Simulation summary

According to DFT (PBE), TiZr3S2Se6 [Pm] has a density of states N(E) averaged over approximately E_F ± 0.4 eV of 0.172 states/eV per atom.

At the DFT (LDA) level, RhCo3Ni4Al8 [P4/mmm] (+1.5% shear strain between [110] and [001]) shows a density of states N(E) averaged over approximately E_F ± 0.4 eV of 0.503 states/eV per atom, an E_strained − E_unstrained of 1.141 meV/atom and a shear stress σ_s of 2.125 GPa.

According to r2SCAN+rVV10, W2Ni3Si [P63/mmc] has a density of states N(E) averaged over approximately E_F ± 0.4 eV of 0.842 states/eV per atom.

At the DFT (PBE) level, TaSi2CGe2 [P3m1] shows a density of states N(E) averaged over approximately E_F ± 0.4 eV of 0.387 states/eV per atom.

At the DFT (PBEsol) level, Zn3O4 [Fd-3m] (on the lattice of Ni3O4) shows a density of states N(E) averaged over approximately E_F ± 0.4 eV of 0.741 states/eV per atom.

At the DFT (r2SCAN) level, Ru4PdNi3Si4 [Pm] (+1% uniaxial strain along [010]) shows a density of states N(E) averaged over approximately E_F ± 0.4 eV of 0.670 states/eV per atom, an E_strained − E_unstrained of 0.916 meV/atom and a σ_uniaxial (tensile > 0) of 2.481 GPa.

According to DFT (PBEsol), Ti5Ge3 [P63/mcm] (-3% uniaxial strain along [1-100], other dimensions held) has a density of states N(E) averaged over approximately E_F ± 0.4 eV of 0.723 states/eV per atom, an E_strained − E_unstrained of 12.76 meV/atom and a σ_uniaxial (tensile > 0) of -8.993 GPa.

According to DFT (PBE), Zr2W3Ti3Si8 [Pmm2] has a density of states N(E) averaged over approximately E_F ± 0.4 eV of 0.564 states/eV per atom.

According to DFT (PBE), HfTa2NbO8 [Imm2] (-1% uniaxial strain along [010]) has a density of states N(E) averaged over approximately E_F ± 0.4 eV of 0.379 states/eV per atom, an E_strained − E_unstrained of 1.555 meV/atom and a σ_uniaxial (tensile > 0) of -3.614 GPa.

At the SCAN level, L10 iron palladium [P4/mmm] (spins ferromagnetic) shows a density of states N(E) averaged over approximately E_F ± 0.4 eV of 0.580 states/eV per atom, a spin polarization ratio near the Fermi energy of -56.32 % and a largest local magnetic moment (spin contribution) of 3.159 μB. When FePd (P4/mmm) is measured, the ordered moment is 3.01 μB (for Fe, extrapolated from room temperature to 0 K, by neutron diffraction).

At the LAK level, Hf3Zr3AlSn [R-3] shows a density of states N(E) averaged over approximately E_F ± 0.4 eV of 1.054 states/eV per atom.

According to DFT (PBE), Co3Ni2Si10 [Immm] (+1.2% shear strain between [001] and [100]) (remark: doubtful: the average over energy may be far from the value at the Fermi level itself, and can even change the other way) has a density of states N(E) averaged over approximately E_F ± 0.4 eV of 0.223 states/eV per atom.

At the WC level, Ta2NbC3 [P-6m2] shows a density of states N(E) averaged over approximately E_F ± 0.4 eV of 0.446 states/eV per atom.

According to r2SCAN+rVV10, GeSSe [P3m1] has a density of states N(E) averaged over approximately E_F ± 0.4 eV of 0.152 states/eV per atom.

According to DFT (r2SCAN), OsRu3B8 [Amm2] has a density of states N(E) averaged over approximately E_F ± 0.4 eV of 0.215 states/eV per atom.

According to WC, silver selenide (Ag2Se) [Cmce] has a density of states N(E) averaged over approximately E_F ± 0.4 eV of 0.110 states/eV per atom.

At the DFT (r2SCAN) level, HfTi2N3 [P-3m1] shows a density of states N(E) averaged over approximately E_F ± 0.4 eV of 0.379 states/eV per atom.

According to DFT (PBE), Nb5MoN6 [Amm2] (+2% uniaxial strain along [010]) has a density of states N(E) averaged over approximately E_F ± 0.4 eV of 0.240 states/eV per atom, an E_strained − E_unstrained of 6.034 meV/atom and a σ_uniaxial (tensile > 0) of 9.269 GPa.

At the BLYP level, Ti5HfCN5 [Cm] (+1% uniaxial strain along [100]) shows a density of states N(E) averaged over approximately E_F ± 0.4 eV of 0.375 states/eV per atom.

According to DFT (PBEsol), InAgO [Cmme] has a density of states N(E) averaged over approximately E_F ± 0.4 eV of 0.128 states/eV per atom and an ω_max(Γ) of the simulation cell of 439.5 cm⁻¹.

At the DFT (PBE) level, La2MnAl8 [P4/mmm] shows a density of states N(E) averaged over approximately E_F ± 0.4 eV of 0.546 states/eV per atom, a spin polarization ratio near the Fermi energy of -30.81 % and a largest local magnetic moment (spin contribution) of 1.819 μB.

At the DFT (PBE) level, Nb2CN [Imm2] shows a density of states N(E) averaged over approximately E_F ± 0.4 eV of 0.442 states/eV per atom and a ΔE relative to the P4/nmm configuration of -9.715 meV/atom.

According to LAK, Na2SnCAsO7 [P21/m] has a density of states N(E) averaged over approximately E_F ± 0.4 eV of 0.148 states/eV per atom.

According to DFT (PBE), beta-Ag2Te [P21/c] (+1.6% biaxial strain in the (010) plane) (remark: doubtful) has a density of states N(E) averaged over approximately E_F ± 0.4 eV of 0.084 states/eV per atom.

According to revTPSS, TaNbMo2Al12 [Pmmm] (-1.2% uniaxial strain along [100]) has a density of states N(E) averaged over approximately E_F ± 0.4 eV of 0.373 states/eV per atom.

At the DFT (r2SCAN) level, TiMoN2 [Cc] (+1.5% biaxial strain in the (100) plane, other dimensions held) shows a density of states N(E) averaged over approximately E_F ± 0.4 eV of 0.385 states/eV per atom, an E_strained − E_unstrained of 10.39 meV/atom and an average in-plane stress (σ_xx + σ_yy)/2 (tensile > 0) of 11.24 GPa.

According to r2SCAN+D4, CsSe2O6 [Fd-3m] has a density of states N(E) averaged over approximately E_F ± 0.4 eV of 0.061 states/eV per atom, an arithmetic mean of the Voigt and Reuss shear moduli of 96.14 GPa, a VRH-averaged elastic modulus E of 233.4 GPa, a second-order elastic constant C11 of 261.3 GPa, a second-order elastic constant C12 of 72.41 GPa and a second-order elastic constant C13 of 74.69 GPa.

At the DFT (PBEsol) level, orthorhombic zirconium ruthenium phosphide (-1% uniaxial strain along [001]) shows a density of states N(E) averaged over approximately E_F ± 0.4 eV of 0.536 states/eV per atom, an E_strained − E_unstrained of 1.341 meV/atom and a σ_uniaxial (tensile > 0) of -3.005 GPa.

At the DFT (PBE) level, Ba2YCu3O8 [P4/mmm] (-1% biaxial strain in the (001) plane) shows a density of states N(E) averaged over approximately E_F ± 0.4 eV of 0.494 states/eV per atom, an E_strained − E_unstrained of 2.457 meV/atom and an average in-plane stress (σ_xx + σ_yy)/2 (tensile > 0) of -3.150 GPa.

According to revTPSS, B31 nickel monosilicide has a density of states N(E) averaged over approximately E_F ± 0.4 eV of 0.264 states/eV per atom.

According to SCAN, SbVSe4 [P-6m2] (spins ferromagnetic) has a density of states N(E) averaged over approximately E_F ± 0.4 eV of 0.380 states/eV per atom, a spin polarization ratio near the Fermi energy of 20.01 % and a largest local magnetic moment (spin contribution) of 1.265 μB.

According to DFT (PBE), Mg2Cu [P6222] has a density of states N(E) averaged over approximately E_F ± 0.4 eV of 0.296 states/eV per atom.